First-principles data

LDA run on Fe4MnPdPt2Ni8 (space group Fmm2) finished: net magnetization = 1.3 μB per atom
PBEsol run on R-diniobium pentoxide (space group C2/m, monoclinic) finished: atomic volume = 14 Å^3/atom; vs expt.: volume = 14.64 Å³/atom (diffraction)
r2SCAN run on TiSnSi2O8 (space group P3m1, trigonal) finished: atomic volume = 21 Å^3/atom
LDA run on Ni3Al4 (0 0 1) (space group C2/m, monoclinic), 4.6-Å-thick slab finished: calculated VBM–CBM gap = 0.0 eV
HSEsol run on W3MoSe8 (space group Pmm2), neutral W vacancy (site 3 of 3), 24-atom cell finished: maximum local spin moment = 0.000 μB
LDA run on Al2SeS (space group P-6m2), I substituting for S, 1 in 18 (remark: doubtful) finished: total spin moment ms of the cell = 0.025 μB, maximum local spin moment = 0.000 μB
PET-OMat-S (machine-learned potential) run on CuPt-ordered Ga0.5Al0.5As (11-20), 8.1-Å-thick slab finished: surface energy = 0.6 J/m^2
HSE06@PBE run on LiAlF4 (space group P-43m), (110) surface, 8.8 Å film finished: IP = 11.5 eV
BLYP+D3 run on InGaAlP3 (0 1 0) (space group Imm2, orthorhombic), 7.9-Å-thick slab finished: IP = 4.9 eV
PBEsol run on Be2CdZnSe4 (space group Cm) finished: crystal density = 5.150 g/cc, mean nearest-neighbour distance = 2.298 Å, cell length a = 12.80 Å, b = 3.841 Å, lattice constant c = 6.800 Å, β (conventional cell) = 99.22 degrees
PBE run on ordered TaAs0.5P0.5 (space group Pc, monoclinic) finished: formation energy per atom = -0.7 eV/atom
PBE run on CdHgSSe (space group P3m1) finished: cell length a = 4.307 Å, lattice constant c = 7.047 Å
LDA run on Cd2SSe (space group P4/mmm), (110) surface, 8.3 Å film finished: surface energy = 0.5 J/m^2
PBEsol run on HfO2 (space group P42/nmc), Sn substituting for Hf, 1 in 8 finished: cell length a = 3.561 Å, lattice constant c = 5.130 Å, average distance from the dopant site to its 8 nearest neighbors = 2.237 Å, volumetric strain based on volume per atom = 0.519 %
r2SCAN run on Ge2SiC (space group Pmn2_1, orthorhombic) finished: DOS within ~0.4 eV of EF = 0.234 states/eV per atom
PET-MAD-S 1.6 (machine-learned potential) run on Zr4CN (space group Cmmm, orthorhombic) finished: atomic volume = 17 Å^3/atom
SevenNet-l3i5 (machine-learned potential) run on GdO (space group F-43m), La substituting for Gd, 1 in 16 finished: substitution energy E_sub = -1.2 eV
PBE+D3(BJ) run on ordered Ga0.5Al0.5P (11-20) (space group R3m, rhombohedral), 11.7-Å-thick slab finished: CBM depth below vacuum = 4.3 eV
PBEsol run on C16 Zr2Fe (1 0 1), 4.2-Å-thick slab finished: surface energy = 1.9 J/m^2
PBE run on ordered Sn0.5Si0.5O2 (0 1 0) (space group Cmmm, orthorhombic), 15.9-Å-thick slab finished: IP = 7.0 eV
PBE run on SnSi5C6 (space group P3m1, trigonal), P incorporated on the Si sublattice (site 1 of 5), sublattice concentration 1/15 (remark: doubtful) finished: total spin moment ms of the cell = 0.250 μB, maximum local spin moment = 0.024 μB
PBEsol run on ordered Si0.5Ge0.125Sn0.375 (space group P2, monoclinic), As incorporated on the Sn sublattice (next to 2 Si and 2 Sn), with 8.33% arsenic finished: cell length a = 5.822 Å, b = 5.859 Å, lattice constant c = 5.847 Å, average distance from the dopant site to its 4 nearest neighbors = 2.561 Å, volumetric strain based on volume per atom = -1.403 %
PBE run on Ti2NbCN2 (space group Immm, orthorhombic) finished: DOS within ~0.4 eV of EF = 0.366 states/eV per atom
PBEsol run on CdHg3Zn2Te6 (space group P1, triclinic) finished: crystal density = 6.957 g/cc, mean nearest-neighbour distance = 2.691 Å, cell length a = 7.767 Å, b = 7.772 Å, lattice constant c = 7.786 Å, average distance from Cd to its 4 nearest neighbors = 2.804 Å
PBE run on GeSi4C (11-20) (space group P3m1, trigonal), 5.4-Å-thick slab finished: work function Φ = 4.7 eV
PBE+D3(BJ) run on ZrSnSe4 (space group P2/m, monoclinic), two-dimensional crystal, 1 monolayer finished: formation energy per atom = -0.7 eV/atom
MS2 run on Cd6S5Se (space group P1, triclinic) finished: CBM effective mass = 0.14 mₑ
PBE+D4 run on Bi4SSe3Te2 (space group C2/m, monoclinic), two-dimensional crystal, 1 monolayer finished: cleavage energy = 0.4 J/m^2
PBE run on AlB2P3 (11-20) (space group P3m1, trigonal), 5.1-Å-thick slab finished: work function Φ = 5.3 eV
SevenNet-0+D3(BJ) (machine-learned potential) run on magnesium tin nitride (11-20) (space group P3m1, trigonal), 6.9-Å-thick slab finished: surface energy = 1.5 J/m^2
PBE run on Ti2CN (space group P4/mmm, tetragonal), Sn incorporated on the Ti sublattice (next to 2 C and 4 N), sublattice concentration 1/16 finished: cell length a = 3.056 Å, lattice constant c = 4.309 Å, average distance from the dopant site to its 6 nearest neighbors = 2.203 Å, volumetric strain based on volume per atom = 2.174 %
PET-OMat-S (machine-learned potential) run on ordered PbSe0.5Te0.5 (11-20) (space group R-3m, rhombohedral), 8.9-Å-thick slab finished: surface energy = 0.2 J/m^2